DFT results

GGA-PBEsol run on trigonal VMoC (0001) surface [P3m1] finished: specific surface energy = 2.81 J m⁻²
HSE run on AlSb(BO3)2 [C2] finished: theoretical E_g = 5.57 eV
r²SCAN run on monoclinic TaV15P64 [C2] finished: shear modulus G = 63 GPa, tensile modulus = 152 GPa
r2SCAN+rVV10 run on rhombohedral As2Te2S [R-3m] finished: theoretical E_g = 0.75 eV
r²SCAN run on cubic GaMo4Te4Se4 [F-43m] finished: mass density = 6.86 g/cm^3, ΔE vs. competing phases = -15 meV atom⁻¹, E_coh per atom = 3.97 eV per atom
r²SCAN run on cubic ScHf3N4 [Pm-3m], interstitial N (remark: sensitive to the k-mesh) finished: binding energy of an extra nitrogen atom to the host lattice = -2.70 eV
r²SCAN run on Ta3V7Si6 [Cm], (010) surface finished: work function φ = 4.03 eV
r²SCAN run on tetragonal TaNi2Ru (001) surface [P4/mmm] finished: specific surface energy = 2.84 J m⁻²
G₀W₀@r2SCAN (with r2SCAN's spin-orbit coupling added) run on perovskite barium hafnium sulfide finished: theoretical lowest direct energy gap at the G0W0 level including spin–orbit interaction = 2.31 eV, theoretical ΔE_g (direct minus fundamental, SOC-corrected G0W0) = 0.00 eV
r²SCAN run on monoclinic Pd8Ga2Te [C2/m] finished: formation enthalpy = -0.45 eV per atom
r²SCAN run on tetragonal Cu3GeS4 (213) surface [I-42m] finished: specific surface energy = 0.61 J m⁻²
r2SCAN+rVV10, against HSE06's band edges run on hexagonal tungsten(IV) selenide [P6_3/mmc], Co in an interstitial position (remark: relaxed again to a volume 9% larger than its try's) finished: donor energy level below the bottom of the conduction band = 0.73 eV, acceptor level above the VBM = 0.94 eV, deepest defect level measured from the nearest band edge = 0.73 eV
r²SCAN run on Ca2NbO4Br [Pbcm] finished: mass density = 3.90 g/cm^3, ΔE vs. competing phases = 50 meV atom⁻¹, E_coh per atom = 5.92 eV per atom
r²SCAN run on cubic Fe7Rh (111) surface [Im-3m] finished: specific surface energy = 2.66 J m⁻²
r²SCAN run on Sr6PbO8 [Fm-3m] finished: formation enthalpy = -2.63 eV per atom
r²SCAN run on orthorhombic Ba2MgAsP (130) surface [Cmc2_1] finished: IP = 3.17 eV
r²SCAN run on orthorhombic strontium pyrotantalate [Cmc2_1] finished: cell volume per atom = 14.0 A^3/atom; vs measured: volume = 13.84 Å³/atom (diffraction)
r²SCAN run on monoclinic Ti2W [C2/m] finished: magnetic moment per atom = 0.00 μ_B/atom
r2SCAN+rVV10 run on cubic Cd24ZnBe7Se32 [P-43m] finished: mass density = 5.49 g/cm^3, ΔE vs. competing phases = 34 meV atom⁻¹, E_coh per atom = 3.03 eV per atom
r²SCAN run on cubic PrPd3O4 [Pm-3n] finished: formation enthalpy = -1.51 eV per atom
r²SCAN run on DyMnAl [Imma] finished: √⟨v_F²⟩ = 3.59 10⁵ m/s, plasma frequency ω_p along a = 3.53 eV, b-axis plasma frequency = 3.64 eV, ħω_p,c = 3.89 eV
GGA-PBEsol run on γ-TiAl [P4/mmm], (101) surface finished: work function φ = 4.36 eV
r2SCAN+rVV10 run on trigonal CaMg2Sb2 (10-11) surface [P-3m1] finished: semilocal electron affinity χ = E_vac − E_C = 2.70 eV, semi-local DFT ionization potential (IP) = 3.84 eV
the study of adsorption in HSE06+D4 (starting from r2SCAN's structures) run on monoclinic sodium tetrachlorobismuthate (100) surface [P2/c] finished: HSE06-D4 adsorption energy of CO = -0.06 eV